Calculations on SrS (Fm-3m) (on the lattice of SrSe) with PET-OMat-S (machine-learned potential) (remark: without LO-TO splitting) yield a highest optical phonon frequency at Γ of 125 1/cm. When unstrained SrS (NaCl type, Fm-3m) is measured, the zone-centre TO phonon is 194 cm⁻¹.
Calculations on SnInAg₂ (Cmmm, no. 65) (+2% biaxial strain parallel to (010)) with r²SCAN yield a lattice parameter a of 6.304 Å, a unit-cell edge length b of 8.502 Å, a cell length c of 3.218 Å, a crystallographic density D_x of 8.651 g/cm³, a mean distance to the closest neighbouring atom of 3.097 Å and a minimum first-shell coordination distance d_min of Sn of 3.097 Å.
Calculations on perovskite YLaO₃ (relaxed from Pnma) with LDA (remark: doubtful: it includes the strain energy of another functional's geometry) yield an E_f of -3.76 eV atom⁻¹.
With GGA-PBE, we obtain for Al₉Co₂Eu (P6/mmm, no. 191) (pressurized to 10 GPa) a total magnetic moment per atom of 0.58 μB per atom.
With GGA-PBEsol, we obtain for In₂O₃ (C2/m, no. 12) a volume of 13.2 Å^3/atom. Measurements on In2O3 (R-3c) find a volume of 12.61 Å³/atom (diffraction).
Calculations on GeSi₂N₄ (R3m, no. 160) (+3% uniaxial deformation along [0001]) with GGA-PBE yield a volume of 9.2 Å^3/atom.
With GGA-PBE, we obtain for ordered CuGa₀.₅Al₀.₅O₂ (P3̄m1, no. 164) an average electron effective mass of 0.53 mₑ.
Calculations on Pd₃Mg₃As₄ (P4̄3m, no. 215) (+1.6% uniaxial deformation along [111]) with GGA-PBEsol yield a volume of 20.9 Å^3/atom.
With RPBE, we obtain for lonsdaleite (C) (P6₃/mmc, no. 194) an average electron effective mass of 0.39 mₑ. In the lab, C (diamond, Fd-3m) shows an electron mass of 0.386 m_e (single crystal, conductivity, time-resolved cyclotron resonance).
Calculations on Bi2SbGaTe6 (Cm) (-0.75% biaxial strain in the (100) plane) with rev-vdW-DF2 yield a volume of 32.4 Å^3/atom.
Calculations on AlW3Mo4 (P2) (+2.4% shear strain between [010] and [100]) with GGA-PBEsol yield an electronic density of states near the Fermi level (within about 0.2 eV) of 0.556 states/eV per atom, a total energy per atom referenced to zero strain of 2.932 meV atom⁻¹ and a shear stress component of 2.584 GPa.
Calculations on GaIn₂NAs₂ (P3m1, no. 156) with PET-OMat-S (machine-learned potential) yield an elastic stiffness constant C44 of 21.66 GPa.
Calculations on MoTiN (P3m1, no. 156) with WC yield an electronic density of states near the Fermi level (within about 0.2 eV) of 0.404 states/eV per atom and an average band velocity magnitude at E_F of 4.897 10⁵ m/s.
Calculations on tetragonal BaTiO3 (P4mm) (at 4 GPa) with HSE06 yield a computed band-gap energy of 3.34 eV. As measured, BaTiO3 (P4mm) at ambient pressure has a band gap of 3.2 eV.
Calculations on HfTa2NbC4 (Cm) (-1.5% biaxial strain in the (001) plane) with PET-MAD-S 1.6 (machine-learned potential) yield a volume of 11.2 Å^3/atom.
With GGA-PBE, we obtain for Ir₂RuTiO₈ (Cmm2, no. 35) (-0.8% uniaxial deformation along [010]) a maximum distance from O to its first-shell neighbors of 2.035 Å and an average Poisson strain of 0.152 %.